Computed values

## GeIr₂Mn (Fm3̄m)
PET-OMat-S (machine-learned potential) results
mean atomic volume: 14.4 Å³/atom

## CCa₆Mg₂N (P4/mmm), under 1 GPa pressure
BLYP results
mean atomic volume: 26.2 Å³/atom

## Cu5AgP (P4/mmm)
PET-OMat-S (machine-learned potential) results
mean atomic volume: 13.5 Å³/atom

## HfVIr6 (Fm-3m)
PBEsol results
mean atomic volume: 14.4 Å³/atom

## A15 Nb3Si (Pm-3n), -1.2% biaxial strain in the (111) plane
PET-OMat-S (machine-learned potential) results
mean atomic volume: 16.6 Å³/atom
experiment: unstrained Nb3Si (Pm-3m): volume = 18.79 Å³/atom (diffraction)

## indium antimonide (Pmna), under uniaxial strain of -3% in the [001] direction
r2SCAN results
mean atomic volume: 27.8 Å³/atom
experiment: unstrained InSb (F-43m): volume = 33.85 Å³/atom (diffraction)

## α-tungsten trioxide (P4/ncc)
PBEsol results
remark: doubtful: the cell's symmetry or starting geometry may have kept it from a lower structure
mean atomic volume: 13.9 Å³/atom
experiment: volume = 13.74 Å³/atom (diffraction)

## CaPPd (Pmc2₁)
HSE06 results
mean atomic volume: 19.8 Å³/atom

## Cu₂Mg₃P₄Zn₂ (P3̄m1), under uniaxial strain of -1.6% in the [112̄0] direction
PET-MAD-S 1.6 (machine-learned potential) results
mean atomic volume: 16.1 Å³/atom

## Ag₂GeS₂Se₂Sr (P1), P1-ordered, unlike-pair fraction 50%
r2SCAN results
mean atomic volume: 24.2 Å³/atom

## MnRu₃ (Pmmn), ε_biax = -2.4% in the (001) plane
r2SCAN results
mean atomic volume: 12.4 Å³/atom

## Ni₂Sc₇Te₂ (Imm2), under uniaxial strain of -3% in the [100] direction
r2SCAN+rVV10 results
mean atomic volume: 21.0 Å³/atom

## Al₂As₃In₄P₃ (P3m1)
PBEsol results
mean atomic volume: 24.9 Å³/atom

## Ti6MnCo (I4/mmm), at 4.5 GPa
SevenNet-0 (machine-learned potential) results
mean atomic volume: 15.0 Å³/atom

## Al₄As₄PSb (Imm2), under 6 GPa pressure
PET-OMAD-S (machine-learned potential) results
mean atomic volume: 22.2 Å³/atom

## Nb₂S₂Se₂Te₂W (P3m1)
r2SCAN+rVV10 results
mean atomic volume: 22.9 Å³/atom

## C₁₀H₂CuF₁₂O₄ (P1̄), under 4 GPa pressure
r2SCAN+D3(BJ) results
mean atomic volume: 9.6 Å³/atom
experiment: C10H2CuF12O4 (P-1) at ambient pressure: volume = 12.02 Å³/atom (100 K, diffraction)

## manganese aluminum (Pm3̄m), ε_biax = +2.4% in the (001) plane
LDA results
mean atomic volume: 12.1 Å³/atom

## Cd₄OS₃ (Pmn2₁), under uniaxial strain of +3% in the [100] direction
HSE06 results
mean atomic volume: 23.1 Å³/atom

## TaV2C2 (Immm)
r2SCAN-L results
mean atomic volume: 11.4 Å³/atom

## L21 AlCo₂Ti, under uniaxial strain of +3% in the [001] direction
SevenNet-0 (machine-learned potential) results
mean atomic volume: 12.4 Å³/atom

## Ag₂F₆Tc (P3̄m1)
PBEsol results
mean atomic volume: 12.6 Å³/atom

## Au₃Mo₄O₁₂ (Im3̄)
PBEsol results
mean atomic volume: 11.7 Å³/atom

## SSe₉Zr₅ (P3m1), under 3 GPa pressure
PET-OMAD-S+D3(BJ) (machine-learned potential) results
mean atomic volume: 21.1 Å³/atom

## Cd₂SrTe₄Y (P2/m)
MACE-MPA-0 (machine-learned potential) results
mean atomic volume: 32.8 Å³/atom

## RuN3O3Br (P63mc)
HSE06+D3 results
mean atomic volume: 19.2 Å³/atom

## C₈H₁₂O₄ (P1̄), under 6 GPa pressure
rVV10 results
mean atomic volume: 6.7 Å³/atom
experiment: C8H12O4 (P-1) at ambient pressure: volume = 8.83 Å³/atom (296 K, diffraction)

## Mg₂N₄SiSn (I4̄)
PBEsol results
mean atomic volume: 12.2 Å³/atom

## Cd₂Cs₂KMg₂RbSb₄ (Fmm2)
r2SCAN results
mean atomic volume: 35.5 Å³/atom

## Ag₂SrTe₂ (C2/c)
HSE06 results
mean atomic volume: 31.7 Å³/atom

## FeNbF6 (Fm-3m), at 3 GPa
r2SCAN results
mean atomic volume: 15.5 Å³/atom
experiment: FeNbF6 (R-3) at ambient pressure: volume = 14.92 Å³/atom (diffraction)

## palladium diselenide (C2/m)
PET-OMat-S (machine-learned potential) results
mean atomic volume: 20.7 Å³/atom
experiment: PdSe2 (Pbca): volume = 21.20 Å³/atom (diffraction)